First-principles data

PET-OMat-S (machine-learned potential) run on Pt2Sn3 (P63/mmc) finished: bulk modulus = 103 GPa
MACE-MPA-0 (machine-learned potential) run on CuRhAl (P3m1) finished: bulk modulus = 137 GPa
DFT-PBE run on zinc-blende SiGe (F-43m) finished: bulk modulus = 74 GPa
DFT-PBE run on ordered Hg0.5Cd0.5S (P3m1) finished: bulk modulus = 52 GPa
DFT-PBE run on LiMg2Pt (Fm-3m) finished: bulk modulus = 72 GPa
DFT-PBE run on rock-salt InN (Fm-3m), on the lattice of ScN finished: bulk modulus = 277 GPa; vs observed: unstrained InN (Fm-3m): bulk modulus = 170 GPa
DFT-r2SCAN run on Ga6P2AsSb3 (Pmm2) finished: bulk modulus = 65 GPa
r2SCAN+rVV10 run on BaHgO2 (R-3m) finished: bulk modulus = 55 GPa